Calculated properties

polar orthorhombic (Pca21) HfO2 with uncompensated vacancies on 3.12% of the O sites (stress-free, Hf32O62 cell) was studied in r2SCAN+rVV10 (remark: not checked against measurements), where its lattice constant a equals 5.230 Å, its lattice constant b equals 5.015 Å and its lattice constant c equals 5.025 Å.
Within r2SCAN+rVV10, polar o-phase HfO₂ (Pca2_1) doped with Sc on 6.25% of cation sites, with 1.56% of the O sites vacant for charge compensation and a further 1.56% vacant uncompensated (fully relaxed Hf₃₀Sc₂O₆₂ supercell, one special quasi-random structure) (remark: not checked against measurements) is found to have a lattice constant a of 5.220 Å, a lattice constant b of 5.013 Å and a lattice constant c of 5.048 Å.
Within GGA-PBEsol, layered hexagonal phase of AlN containing zinc at 6.25% and tungsten at 2.08% of the cation sites, constrained to stay flat (fully relaxed Al₄₄Zn₃WN₄₈ supercell, one special quasi-random structure) (remark: not checked against measurements) is found to have a lattice constant a of 3.310 Å and a lattice constant c of 4.195 Å.
Within r²SCAN, layered hexagonal (held flat) Ga0.75Sc0.25N with compensating vacancies on 2.08% of the cation sites and compensating vacancies on 2.08% of the N sites (fully relaxed Ga₃₅Sc₁₂N₄₇ supercell, one special quasi-random structure) is found to have a lattice constant a of 3.419 Å and a lattice constant c of 4.607 Å.
Within GGA-PBEsol, cubic zinc-blende AlN with 8.33% of the cations substituted by Mg and 8.33% by Zr (fully relaxed Al₄₀Mg₄Zr₄N₄₈ supercell, one special quasi-random structure) (remark: not checked against measurements) is found to have a lattice constant a of 4.452 Å.
Within GGA-PBEsol, wurtzite-structure AlN containing 16.7 at.% zinc and 16.7 at.% silicon relative to total cations ((0001) epitaxial film, +2% biaxial strain, alloy modeled by one Al₃₂Zn₈Si₈N₄₈ SQS) (remark: not checked against measurements) is found to have a lattice constant a of 3.167 Å and a lattice constant c of 4.947 Å.
anatase TiO₂:In (2 In replacing Ti, 1 O vacancy, 16-formula-unit cell) (lowest-energy configuration found, zero stress, space group Pm, axes of the ideal anatase cell with a ≤ b) was studied in r2SCAN+rVV10 (remark: not checked against measurements), where its lattice constant a equals 3.780 Å, its lattice constant b equals 3.781 Å, its lattice constant c equals 9.844 Å, its volume per formula unit equals 35.18 Å³ and its largest deviation of a cell angle from 90° equals 0.1 degrees.
Within r2SCAN+rVV10, rocksalt-structured AlN with 8.33% of its cation sites taken by Zn and 4.17% by Ta (fully relaxed Al₄₂Zn₄Ta₂N₄₈ supercell, one special quasi-random structure) (remark: not checked against measurements) is found to have a lattice constant a of 4.086 Å.
Sr₃In₁₁ (#71) (c > b > a) was studied in r²SCAN, where its lattice constant a equals 4.910 Å, its lattice constant b equals 11.294 Å and its lattice constant c equals 14.395 Å. When it is measured, a = 4.926, b = 11.212, c = 14.247 Å (170 K, diffraction, on the paper's own axes).
Within r²SCAN, vacancy-compensated In-doped Pca2₁ HfO₂, In on 6.25% of cation sites and vacancies on 1.56% of O sites (fully relaxed Hf₃₀In₂O₆₃ supercell, one special quasi-random structure) (remark: not checked against measurements) is found to have a lattice constant a of 5.248 Å, a lattice constant b of 5.040 Å and a lattice constant c of 5.077 Å.
Within r²SCAN, rutile NbO₂ (remark: the lattice has imaginary phonons at 295 K in one or more functionals) is found to have a lattice constant a of 4.938 Å and a lattice constant c of 2.897 Å. In experiments on it, a = 4.84 Å (rutile).
cubic zinc-blende GaN with 8.33% of the cations substituted by Zn and 8.33% by Si (fully relaxed Ga₄₀Zn₄Si₄N₄₈ supercell, one special quasi-random structure) was studied in r²SCAN (remark: not checked against measurements), where its lattice constant a equals 4.477 Å.
Within r2SCAN+rVV10, Ti-site co-substituted SrTiO₃ perovskite (1 In + 1 Nb, 4-f.u. cell) (lowest-energy config. found, stress = 0, SG P1, pseudocubic a ≤ b ≤ c) (remark: not checked against measurements) is found to have a lattice constant a of 3.964 Å, a lattice constant b of 3.970 Å, a lattice constant c of 4.001 Å, a volume per formula unit of 62.97 Å³, a mean bond angle at the anions that join octahedra of 165.0 degrees and a largest deviation of a cell angle from 90° of 0.2 degrees.
Within r²SCAN, vacancy-compensated Ba-doped Pca2₁ Hf₀.₅Zr₀.₅O₂, Ba on 3.12% of cation sites and vacancies on 1.56% of O sites ((001) epitaxial film, -1% biaxial strain, alloy modeled by one Zr₁₆Hf₁₅BaO₆₃ SQS) (remark: not checked against measurements) is found to have a lattice constant a of 5.235 Å, a lattice constant b of 5.004 Å and a lattice constant c of 5.138 Å.
wurtzite GaN with La on 16.7% of the cation sites ((0001) film at 0% biaxial strain, one quasi-random Ga40La8N48 cell) was studied in r²SCAN (remark: not checked against measurements), where its lattice constant a equals 3.322 Å and its lattice constant c equals 5.344 Å.
polar o-Hf₀.₅Zr₀.₅O₂ co-doped with cation-site Ga (6.25%) and anion-site F (3.12%) (fully relaxed Hf₁₅Zr₁₅Ga₂O₆₂F₂ supercell, one special quasi-random structure) was studied in r2SCAN+rVV10 (remark: not checked against measurements), where its lattice constant a equals 5.262 Å, its lattice constant b equals 5.028 Å and its lattice constant c equals 5.056 Å.
Within r2SCAN+rVV10, wurtzite Ga0.75Sc0.25N with Lu on 8.33% of the cation sites (stress-free, one quasi-random Ga32Sc12Lu4N48 cell) (remark: not checked against measurements) is found to have a lattice constant a of 3.316 Å and a lattice constant c of 5.194 Å.
Within LDA, polar orthorhombic (Pca21) ZrO2 with La on 12.5% of the cation sites and compensating vacancies on 3.12% of the O sites, with the dopants filling adjacent cation planes in turn, normal to the polar phase's b axis (stress-free, Zr28La4O62 cell) (remark: not checked against measurements) is found to have a lattice constant a of 5.232 Å, a lattice constant b of 5.103 Å and a lattice constant c of 5.108 Å.
lanthanum-doped zinc blende AlN, 25 at.% on the cation sublattice (fully relaxed Al₃₆La₁₂N₄₈ supercell, one special quasi-random structure) was studied in GGA-PBEsol (remark: not checked against measurements), where its lattice constant a equals 4.651 Å.
Within RPBE, Pd₂Be (#139) is found to have a lattice constant a of 2.797 Å and a lattice constant c of 9.943 Å. Measurements on it find a = 2.75, c = 9.715 Å (295 K, powder X-ray diffraction).
Within GGA-PBEsol, wurtzite GaN alloyed with Sb at 16.7% of the cation sites (fully relaxed Ga₄₀Sb₈N₄₈ supercell, one special quasi-random structure) (remark: not checked against measurements) is found to have a lattice constant a of 3.260 Å and a lattice constant c of 5.274 Å.
InTaSe₂ (#187) was studied in r²SCAN (remark: the lattice has imaginary phonons at 295 K in one or more functionals), where its lattice constant a equals 3.433 Å and its lattice constant c equals 9.359 Å.
Within r2SCAN+rVV10, perovskite (CaTiO₃)_8 containing 3 substitutional Sn at Ti positions (single quasirandom supercell with P1 symmetry at zero stress, pseudocubic axes a, b, c from shortest to longest) (remark: not checked against measurements) is found to have a lattice constant a of 3.852 Å, a lattice constant b of 3.866 Å, a lattice constant c of 3.870 Å, a volume per formula unit of 57.62 Å³, a mean bond angle at the anions that join octahedra of 151.0 degrees and a largest deviation of a cell angle from 90° of 1.4 degrees.
Within r2SCAN+rVV10, the 180° polarization domain wall on (101̄0) in wurtzite-structure Al₀.₇₅₀Y₀.₂₅₀N (IDB* boundary (zigzag), random-alloy model with 216 sites, one configuration only) is found to have a lattice constant a (of a single domain) of 3.292 Å and a lattice constant c (of a single domain) of 5.100 Å.